DFT results

Calculations on In3GaAl3As7 [R3m] with PBE0-1/3+SOC yield a calculated direct band gap of 1.975 eV. With DD-RSH-CAM, we obtain for tetragonal Ba2SH2 [I4/mmm] a calculated direct band gap of 3.936 eV. Calculations on TiSi2-type RuAl2 (under biaxial strain of -1% in the (100) plane) with HSE yield a calculated direct band gap of 1.764 eV, a strain-induced change in total energy of 3.727 meV atom⁻¹ and an average in-plane stress (tensile positive) of -4.465 GPa. Calculations on tetragonal MgGeP2 [P-4m2] with HSE yield a calculated direct band gap of 1.096 eV. Experiment gives MgGeP2 (sphalerite, F-43m) a band gap of 2.0 eV. With DD-PBE0, we obtain for hexagonal calcium sulfide (CaS) [P63/mmc] (+0.5% axial strain in the [11-20] direction) a calculated direct band gap of 4.302 eV. Measurements on unstrained CaS (phase not stated) find a smallest direct gap of 5.34 eV (2 K, at X). Calculations on tetragonal Bi2O2Se [I4/mmm] (under biaxial strain of +2% in the (100) plane) with WC yield a calculated direct band gap of 1.117 eV. With DFT-LDA, we obtain for trigonal ZrGeC2 [P3m1] a calculated direct band gap of 1.192 eV. With HSE, we obtain for rhombohedral RbIBr2 [R-3m] a calculated direct band gap of 3.259 eV, a reciprocal of the direction-averaged inverse hole effective mass of 1.464 m₀, a shear modulus (VRH average) of 2.06 GPa, an E_Hill of 5.71 GPa, a second-order elastic constant C11 of 11.27 GPa and a second-order elastic constant C12 of 8.77 GPa. With DD-r2SCANH, we obtain for tetragonal magnesium indium telluride (MgIn2Te4) [P-42m] a calculated direct band gap of 1.869 eV. Calculations on KMgCuS2 [P2/c] with vdW-DF-C09 yield a calculated direct band gap of 2.615 eV. Calculations on rhombohedral strontium mercury iodide (Sr2HgI4) [R-3m] (at the lattice parameters of Ca2HgI4) with HSE yield a calculated direct band gap of 3.677 eV. With DD-RSH-CAM, we obtain for Sr2NH [R3m] (on the lattice of Ba2NH) a calculated direct band gap of 3.253 eV. Calculations on rhombohedral NaRhSSe [R3m] with DFT-LDA yield a calculated direct band gap of 0.728 eV. Calculations on CdInPSe [R3m] with SCAN0 yield a calculated direct band gap of 2.134 eV. Calculations on Na4Au2PSb [Amm2] with HSE yield a calculated direct band gap of 0.770 eV. With HSE, we obtain for YAlO3 [R3c] (on the lattice of BiAlO3) a calculated direct band gap of 6.870 eV. Calculations on tetragonal Ga2GeSe [I-42d] (at the lattice parameters of Ga2GeS) with optB88-vdW yield a calculated direct band gap of 0.684 eV. With HSE, we obtain for rhombohedral indium gallium aluminum phosphide (In2GaAlP4) [R3m] a calculated direct band gap of 1.788 eV. With HSE, we obtain for Ca2CdWO6 [I4/m] (at 6 GPa) a calculated direct band gap of 4.271 eV. With HSE, we obtain for orthorhombic WO3 [Pbcn] (-0.5% axial strain in the [100] direction) a calculated direct band gap of 2.683 eV, a strain-induced change in total energy of -0.056 meV atom⁻¹ and a uniaxial stress (+ tensile, − compressive) of 0.972 GPa. In the lab, unstrained WO3 (P21/c) shows a smallest direct gap of 3.5 eV (direct optical gap, photoelectrochemical). With HSE, we obtain for K3RbZnAs2 [R3m] a calculated direct band gap of 1.442 eV. Calculations on tetragonal Zn2GeSiN4 [I-4] with r2SCAN+D3(BJ)-ATM yield a calculated direct band gap of 3.062 eV. Calculations on tetragonal lithium aluminum selenide (LiAlSe2) [I-42d] with CAM-B3LYP yield a calculated direct band gap of 6.808 eV. Experimentally, LiAlSe2 (Pna21) has a band gap of 3.6 eV (powder, optical band gap). With M06-SX, we obtain for Ba2AlNbO6 [Fm-3m] (+1% uniaxial strain along [111]) a calculated direct band gap of 5.031 eV. With HSE, we obtain for cubic lithium titanium rhodium silicide (LiTiRhSi) [F-43m] a calculated direct band gap of 2.338 eV. With HSE, we obtain for hexagonal diamond Si [P63/mmc] (+1.5% shear deformation between [1-100] and [0001]) a calculated direct band gap of 1.669 eV, a strain-induced change in total energy of 0.760 meV atom⁻¹ and a τ_shear of 0.808 GPa. Measurements on unstrained Si (phase not stated) find a smallest direct gap of 3.4 eV (4.2 K, at the Γ point). Calculations on tetragonal silver aluminum selenide (AgAlSe2) [P42/m] with DSH yield a calculated direct band gap of 4.570 eV. Experimentally, AgAlSe2 (chalcopyrite, I-42d) has a band gap of 2.55 eV. Calculations on La3LuS6 [P3m1] with HSE yield a calculated direct band gap of 3.157 eV and a reciprocal of the direction-averaged inverse hole effective mass of 0.485 m₀. Calculations on rhombohedral sodium lithium rhodium chloride (Na2LiRhCl6) [R3] (+1.6% [0001] uniaxial strain, lateral dimensions fixed) with GGA-PBEsol yield a calculated direct band gap of 1.969 eV. Calculations on Li5PS [P4/mmm] (+1.6% uniaxial strain along [001], other dimensions held) with DSH yield a calculated direct band gap of 3.419 eV. Calculations on trigonal ordered In0.5Ga0.5As [P3m1] with r²SCAN (remark: doubtful: the gap is so narrow that the bands may be crossed or inverted) yield a calculated direct band gap of 0.138 eV. Experiment gives In0.5Ga0.5As (alloy, F-43m) a band gap of 0.75 eV. Calculations on cubic lead titanium fluoride (PbTiF6) [Fm-3m] (-1.5% axial strain in the [001] direction) with HSE yield a calculated direct band gap of 5.324 eV.